Calculated properties

When LiFeSn2O6 (R3) (spins up-up-down) is calculated with HSE, the magnetic moment is 0.17 μB per atom.
When NbB (Cmcm) is measured, the volume is 11.39 Å³/atom (diffraction). When CrB-type niobium monoboride is calculated with PET-MAD-S 1.6 (machine-learned potential), the volume is 11.5 Å³ per atom.